Calculated properties

monoclinic AlNbO4 [C2/m]; an optimally tuned hybrid with spin-orbit coupling; theoretical E$_g$ 5.95 eV
Mg$_2$ZnAs$_2$ [P3m1]; DFT (r2SCAN); theoretical E$_g$ 0.97 eV
BaCuSF [P4/nmm]; r2SCAN+rVV10; theoretical E$_g$ 1.83 eV; vs lab value: band gap 3.2 eV (P4/nmm, 298 K, bulk, undoped)
La$_2$Rh [R$\bar{3}$m]; DFT (r2SCAN); theoretical E$_g$ 0.00 eV
AlSiCN [P3m1]; hybrid DFT (HSE06); theoretical E$_g$ 1.48 eV
alumotantite (AlTaO$_4$); evGW0; theoretical E$_g$ 5.79 eV
MgZn$_3$Se$_4$ [I$\bar{4}$2m]; hybrid DFT (HSE06); theoretical E$_g$ 2.68 eV
β-K2SO4-type Ba$_2$SiO$_4$; DFT (r2SCAN); theoretical E$_g$ 5.40 eV
alpha-WB [I4$_1$/amd]; DFT (r2SCAN); theoretical E$_g$ 0.00 eV; vs lab value: band gap 0 eV (a metal, no gap)
KAuGa [Pnma]; DFT (r2SCAN); theoretical E$_g$ 0.00 eV
Ca$_3$SbI$_3$ [I4$_1$32]; DD-r2SCANH with spin-orbit coupling; theoretical E$_g$ 2.86 eV
CdGa$_4$As$_4$S [R3m]; r2SCAN+rVV10; theoretical E$_g$ 0.93 eV
Zn$_2$AsI [I$\bar{4}$2d]; hybrid DFT (HSE06); theoretical E$_g$ 2.30 eV
α-GaO(OH) [Pnma], start: HSE06; GW (G0W0@HSE06); theoretical E$_g$ 6.91 eV; vs lab value: GaO(OH) (α, Pnma): optical gap 5.27 eV (direct allowed transition, sol-gel dip-coated film on quartz, UV-VIS absorption)
pyrochlore-type Sc$_2$Si$_2$O$_7$; DD-r2SCANH; theoretical E$_g$ 6.72 eV
Si2C2H3Cl5 [P-1]; hybrid DFT (HSE06); theoretical E$_g$ 6.41 eV
SnSbTe$_3$ [P2$_1$/m]; DFT (r2SCAN); theoretical E$_g$ 0.00 eV
Ba$_3$V$_2$O$_8$ [R$\bar{3}$m]; G0W0 with spin-orbit coupling; theoretical E$_g$ 6.14 eV; vs lab value: band gap 3.8 eV (powder, diffuse reflectance)
Ba$_4$P$_2$O [Cmce]; hybrid DFT (HSE06); theoretical E$_g$ 1.59 eV
Cd3Te2S [P3m1]; hybrid DFT (HSE06); theoretical E$_g$ 0.98 eV
theta-AlF$_3$; GW (G0W0@r2SCAN); theoretical E$_g$ 13.30 eV; vs lab value: AlF3 (R-3c): band gap 11.0 eV (approximate value)
Mn$_2$Fe$_3$Al$_3$ [Immm]; DFT (r2SCAN); theoretical E$_g$ 0.00 eV
2H delafossite AgAlO$_2$; an optimally tuned hybrid with spin-orbit coupling; theoretical E$_g$ 3.60 eV; vs lab value: AgAlO2 (Pna21): band gap 2.95 eV (powder)
In2GeSe [I-42d]; hybrid DFT (HSE06); theoretical E$_g$ 0.49 eV
RbLaS2 [R-3m], start: r²SCAN; GW (G0W0@r2SCAN); theoretical E$_g$ 4.09 eV; vs lab value: RbLaS2 (R-3m): band gap 3.84 eV (doped, band edge in photoluminescence excitation)
PuGaSb$_2$ [C222$_1$]; DFT (r2SCAN); theoretical E$_g$ 0.00 eV
SrCa$_2$O$_3$ [P$\bar{3}$m1]; DD-r2SCANH with spin-orbit coupling; theoretical E$_g$ 6.36 eV
Cs$_2$HfTe$_3$O$_{12}$ [R$\bar{3}$m]; hybrid DFT (HSE06); theoretical E$_g$ 3.38 eV
Y$_2$Ni$_3$Si$_5$ [Ibam]; DFT (r2SCAN); theoretical E$_g$ 0.00 eV
tetragonal TlInTe$_2$ [I4/mcm]; DFT (r2SCAN); theoretical E$_g$ 0.92 eV; vs lab value: band gap 0.86 eV (indirect)
Sc5Si3 [P63/mcm]; DFT (r2SCAN); theoretical E$_g$ 0.00 eV; vs lab value: band gap 0 eV (metallic, no gap)
Zn$_4$Se$_3$S [R3m]; hybrid DFT (HSE06); theoretical E$_g$ 2.48 eV